Simulation summary

Task: estimate the QSGW result for CuScSe2 (P3m1).
Answer: least direct gap by QSGW 2.57 eV

Task: estimate the QSGW result for PbSbO2Br (I4mm).
Answer: least direct gap by QSGW 3.80 eV
Measurements on PbSbO2Br (alloy, I4/mmm) find a band gap of 2.67 eV (UV/Vis diffuse reflectance).

Q: What does QSGW give for PbFCl-type CaHCl (P4/nmm)?
A: The least direct gap by QSGW is 7.18 eV.